Computed values

| formula | symmetry | system | method | remark | result | experiment |
|---|---|---|---|---|---|---|
| CdZnSeTe | P3m1 | - | PBE0@PBE | - | theoretical direct band gap 2.290 eV | - |
| hexagonal Ge2Sb2Te5 | P-3m1 | - | DFT (LDA) | - | mean atomic volume 28 Å³/atom | - |
| AlLiPBr | R3m | - | PET-OMAD-S (machine-learned potential) | - | mean atomic volume 23 Å³/atom | - |
| NbHf3N4 | R-3m | - | DFT-PBE | - | mean atomic volume 11 Å³/atom | - |
| Sn3GeSSe7 | - | two-dimensional crystal, +1% biaxial strain in its plane | SCAN | - | theoretical direct band gap 0.822 eV | - |
| Pb7SSe3Te3 | Cm | +4.5% shear strain between [100] and [010] | DFT (LDA) | doubtful: the cells may differ in a second way, such as a distortion that only some of them made, so their differences needn't come from the stated change | energy relative to the unstrained structure 0.985 meV atom⁻¹; shear stress σs 0.633 GPa | - |
| ZrHf2C3 | I4/mmm | - | DFT-PBE | - | mean atomic volume 13 Å³/atom | - |
| zinc phosphide | Pn-3m | - | PBE+rVV10L | - | mean atomic volume 18 Å³/atom | Zn3P2 (P42/nmc): volume = 18.59 Å³/atom (diffraction) |
| Ga | Cmce | -1.2% biaxial strain in the (001) plane | DFT (LDA) | - | density of electronic states g(E) within roughly 0.2 eV on either side of the Fermi level 0.207 states/eV per atom | - |
| CdAgHf2 | P4mm | - | DFT-PBE | - | Debye temperature derived from elastic moduli 238.2 K | - |
| ordered Mg0.5Zn0.5Te | P3m1 | - | PET-OMat-S+D3(BJ) (machine-learned potential) | - | mean atomic volume 31 Å³/atom | - |
| PbBaAsI | Pmm2 | - | AM05 | doubtful: it relaxed to a cell whose proportions differ from the given one's by over 8% | theoretical direct band gap 0.663 eV | - |
| SnPbSbF | Amm2 | - | SCAN | doubtful: it includes the strain energy of another functional's geometry | formation energy -0.6 eV/atom | - |
| wurtzite cadmium telluride | P63mc | -2% biaxial strain in the (11-20) plane | DFT-PBE | - | theoretical direct band gap 0.898 eV | CdTe (P63mc): band gap = 1.47 eV (film, UV-Vis absorption) |
| GaMg6LiO8 | P4/mmm | +1% uniaxial strain along [110] | vdW-DF-cx | - | directionally averaged hole effective mass (harmonic mean) 1.422 m_e | - |
| spinel FeCr2S4 | Fd-3m | - | LAK | - | net magnetization 0.3 μ_B/atom | saturation moment per atom = 0.214 μB (spinel) |